Computed values

Calculations on La₄RuSi₅O₁₈ (space group P1) with r²SCAN yield a total magnetic moment per atom of 0.00 μ_B/atom. Calculations on monoclinic LaTaO4 (space group P21/c) with r2SCAN+rVV10 yield an atomic volume of 13.5 Å3/atom. As measured, it has a volume of 13.59 Å³/atom (diffraction). With HSE06, we obtain for Sr₈Mn₄SnGe₇O₄S₂₄ (space group Cm) a theoretical band gap with SOC of 3.36 eV. Calculations on a (111)-oriented surface of PbZrO₄ (lead zirconium oxide) (space group P2/c) with r²SCAN yield a surface energy per unit area of 1.06 J m-2. With PBE0, we obtain for Mg₈Sc₁₅TiO₃₂ (magnesium scandium titanium oxide) (space group R3̄m) an atomic volume of 11.9 Å3/atom. Calculations on a (202̄1)-oriented surface of ScBe₅ intermetallic (space group P6/mmm) with r²SCAN yield a surface energy per unit area of 2.47 J m-2. With RPBE, we obtain for a (001)-oriented surface of Ruddlesden-Popper Ba₂ZrO₄ (space group I4/mmm) (remark: on (001), nearest to Ba and O) a RPBE activation energy for H₂ dissociation from the gas phase of 0.194 eV and a transition-state energy E_TS for dissociative adsorption of H₂ with the RPBE functional of 0.19 eV. Calculations on double perovskite Cs₂NaInF₆ with an optimally tuned hybrid (PBE-based, with a spin-orbit correction) yield an offset of the lowest direct gap above the band gap, calculated with the optimally tuned hybrid of 0.00 eV. Calculations on Bi6RuO12 (space group P-1) with r²SCAN yield a maximum on-site magnetic moment of 1.06 Bohr magnetons, a μ_0M_s of 0.00 T, a magnitude of the spin polarization at the Fermi level of 0.00 % and a ferromagnetic stabilization energy relative to the lowest competing magnetic order of -5 meV per magnetic atom. Calculations on AlSe (aluminum selenide) (space group R3̄m) with the study of doping limits (r2SCAN+rVV10, against HSE06's band edges) yield a p-type doping limit above the VBM of -0.30 eV. With HSE06, we obtain for SrSn₂O₃ (strontium tin oxide) (space group Pcca) a theoretical minimum direct energy gap of 2.99 eV. With r²SCAN, we obtain for Y2Rh2Si (space group C2/c) a G-modulus of 33 GPa and a modulus of elasticity of 89 GPa. Calculations on Zn_In in AgHg₂InS₄ (silver mercury indium sulfide) (space group Cm) with the study of a defect (r2SCAN+rVV10, against HSE06's band edges) yield a defect formation energy (DFE) with E_F at the center of the band gap, under defect-favoring growth conditions of 0.46 eV. With r²SCAN, we obtain for V_Al× in AlTiN₂ (aluminum titanium nitride) (space group P4/mmm) a vacancy-induced change in total magnetic moment of 0.00 Bohr magnetons. Calculations on a (100)-oriented surface of CaIn₂S₄ (calcium indium sulfide) (space group Pnma) with r2SCAN+rVV10 yield a surface energy per unit area of 0.70 J m-2. Calculations on a (311̄)-oriented surface of Sb₅Se₅S₂ (space group C2/m) with r2SCAN+D4 yield a work function Φ of 4.18 eV. With r2SCAN+rVV10, against HSE06's band edges, we obtain for Cu_Ge in orthorhombic GeS a depth of the deepest CTL from the closest band edge of 0.05 eV. Calculations on the (10-11) surface of Dy3Mn2Co7 (space group R-3m) with r²SCAN yield a work function Φ of 2.95 eV. With r²SCAN, we obtain for a (210)-oriented surface of Sc₃AlB (scandium aluminum boride) (space group Pm3̄m) a surface energy per unit area of 1.53 J m-2. With r²SCAN, we obtain for Sr₇Al₁₂WO₂₄Se₂ (space group Cm) a calculated density of 3.45 g/cc, a formation energy ΔE_cp relative to the most competing phases of 126 meV/atom and a cohesive energy E_c of 6.03 eV/atom. Calculations on a dilute H solute in V3SiC2 (space group P63/mmc) with r²SCAN yield an enthalpy of solution of H substituting for C of -0.39 eV, a solution energy of H on the C site at saturation of -0.14 eV and a H_C defect relaxation volume ΔV_rel of -0.1 Å^3. Calculations on Cuᵢ in anatase TiO₂ with r2SCAN, against HSE06's band edges yield a depth of the deepest CTL from the closest band edge of 1.50 eV. With r²SCAN, we obtain for a (112)-oriented surface of Sc₂FeGa₈ intermetallic (space group P4/mmm) a surface energy per unit area of 1.08 J m-2. With HSE06, we obtain for La₁₆Mo₇TeO₄₈ (space group Cm) a theoretical band gap with SOC of 4.52 eV, a calculated density of 5.42 g/cc and a formation energy ΔE_cp relative to the most competing phases of 81 meV/atom. Calculations on CsCdP (cesium cadmium phosphide) (space group P4/nmm) with HSE06 yield a theoretical E_gap of 1.09 eV. With r2SCAN+rVV10, we obtain for CuHg₂AlTe₄ (copper mercury aluminum telluride) (space group Pmn2₁) a total magnetic moment per atom of 0.00 μ_B/atom. Calculations on a (100)-oriented surface of Cu₂CdSnSe₂S₂ (space group C2) with r²SCAN yield a surface energy per unit area of 0.30 J m-2. Calculations on Mg4Se3S (space group R3m) with HSE06 yield a theoretical minimum direct energy gap of 3.69 eV and a theoretical band gap with SOC of 3.55 eV. Calculations on FeRu₁₆Si₁₅ (iron ruthenium silicide) (space group Fm3̄m) with r²SCAN yield a bulk elastic modulus of 279 GPa. With r2SCAN+D4, we obtain for the (0001) surface of Y3C (space group R-3m) a surface energy per unit area of 0.89 J m-2. Calculations on B2 NiGa with PBEsol yield an atomic volume of 11.9 Å3/atom. In the lab, it shows a volume of 12.02 Å³/atom (diffraction). With r²SCAN, we obtain for a (101)-oriented surface of ScMoN₂ (scandium molybdenum nitride) (space group C2/m) a work function Φ of 2.71 eV.